We ran HSE06 on ordered Hf₀.₅Zr₁.₅S₃(010) (space group C2/m, no. 12) (21.3 Å film) and found that its workfunction is 3.9 eV.

We ran PBEsol on a (110) film of MgTiCuIn (about 11 Å thick, with Al for the outermost In) and found that its workfunction is 4.0 eV.

We ran r2SCAN on BCu₂Se₃(100) (space group Cmc2₁, no. 36) (11.0 Å film) and found that its workfunction is 5.4 eV.

We ran r2SCAN on the (100) surface of barium aluminum germanide (Ba₃Al₂Ge₂) (space group Immm, no. 71) (6.5 Å film) and found that its workfunction is 2.5 eV.

When a (001)-oriented film of Pt₅Ni₄ intermetallic (about 8 Å thick ({210} on the underlying cubic axes), with Ir for the outermost Ni) is calculated with LDA, the workfunction is 5.1 eV.

We ran HSE06 on Te(110) (space group Pm3̄m, no. 221) (8.9 Å film) and found that its workfunction is 5.0 eV. Experimentally, Te (P3121) has a work function of 4.95 eV.

When the (110) surface of Y₂PdGa intermetallic (space group Fm3̄m, no. 225) (9.9 Å film) is calculated with PBEsol, the workfunction is 3.4 eV.

We ran HSE06 on the (112̄0) surface of aluminum niobium carbide (AlNbC₂) (space group R3̄m, no. 166) (4.7 Å film) and found that its workfunction is 4.5 eV.

We ran HSE06 on a (100)-oriented film of lanthanum tantalum germanide (LaTaGe) (about 8 Å thick (on the ordered crystal's own axes)) (remark: doubtful: this k-mesh is coarse for a metal) and found that its workfunction is 3.3 eV.

When the (010) surface of Ta₂W₄Mo intermetallic (space group Cm, no. 8) (6.7 Å film) is calculated with vdW-DF-C09, the workfunction is 4.6 eV.

When the (11-20) surface of CaNiSi2 (space group P63/mmc) (3.8 Å film) is calculated with HISS, the workfunction is 3.9 eV.

We ran HISS on the (101̄0) surface of MgLaPd intermetallic (space group P6̄2m, no. 189) (6.6 Å film) and found that its workfunction is 2.7 eV.

We ran PBEsol on Sc₃Se₂Si(010) (space group C2/c, no. 15) (17.2 Å film) and found that its workfunction is 3.9 eV.

We ran r2SCAN on hexagonal CrSi₂(0001) (6.3 Å film) and found that its workfunction is 4.2 eV. As measured, CrSi2 (P6222) has a work function of 3.9 eV (approximate mid-value of reported values).

When the (112̄0) surface of CaPtGa intermetallic (space group P6̄m2, no. 187) (4.3 Å film) is calculated with r2SCAN+SOC, the workfunction is 3.2 eV.

When the (101) surface of Ti₃Ru₂Pt intermetallic (space group P4/mmm, no. 123) (8.8 Å film) is calculated with LDA, the workfunction is 3.4 eV.

When the (010) surface of Pt₆AuCu₅ intermetallic (space group Immm, no. 71) (10.9 Å film) is calculated with r2SCAN, the workfunction is 5.4 eV.

We ran SOGGA on the (110) surface of Y₂AuAg₃ intermetallic (space group P4mm, no. 99) (7.8 Å film) and found that its workfunction is 3.6 eV.

We ran HSE06 on the (110) surface of CoPt₂Pd intermetallic (space group P4/mmm, no. 123) (7.6 Å film) (remark: doubtful: the run may have ended in a false, metastable or unconverged electronic or spin state) and found that its workfunction is 5.0 eV.

We ran PBEsol on the (101) surface of Pd4Ni (space group I4/mmm) (8.1 Å film) and found that its workfunction is 4.9 eV.

When the (100) surface of MgLaZn₂In intermetallic (space group I4̄m2, no. 119) (8.8 Å film) is calculated with r2SCAN+D4+SOC, the workfunction is 3.7 eV.

When the (010) surface of Au₂CuSn₃ intermetallic (space group Cmcm, no. 63) (11.2 Å film) is calculated with SG4 (remark: doubtful), the workfunction is 4.2 eV.

When a (101)-oriented film of Zr₅Ga₃ intermetallic (about 7 Å thick, with Si for the outermost Ga) is calculated with r2SCAN, the workfunction is 3.6 eV.

We ran r2SCAN on PPtS(001) (space group P2₁3, no. 198) (8.7 Å film) and found that its workfunction is 5.4 eV.